Computed values

Within LAK, B1 LaTe is found to have a density of states within about 0.4 eV of the Fermi level of 0.664 states/eV per atom.
Zn substituting for Al in Ga3Al2N5 in I-4m2 (10% Zn) was studied in DFT (PBEsol), where its calculated widest gap near the Fermi level equals 2.404 eV and its calculated gap between filled and empty levels equals 0.000 eV. Experiment gives Al0.4Ga0.6N (alloy, wurtzite, P63mc) a band gap of 4.22 eV (film, 295 K, optical transmission).
Within DFT (PBEsol), TaV2Nb3C6 in C2/m, no. 12 is found to have a density of 8.498 g/cm³, a mean distance to the nearest neighbour of 2.137 Å, a lattice constant a of 13.40 Å, a lattice constant b of 3.087 Å, a lattice constant c of 6.144 Å and a β of the conventional cell of 103.0 °.
Within DFT (LDA), N(O) (4-fold site) in SrNbO3 in C2/m, no. 12 (1 in 18) is found to have a lattice constant a of 7.906 Å, a lattice constant b of 7.929 Å, a lattice constant c of 4.011 Å, a mean distance from the doped site to its 2 nearest neighbours of 1.953 Å and a change in volume per atom of 0.118 %.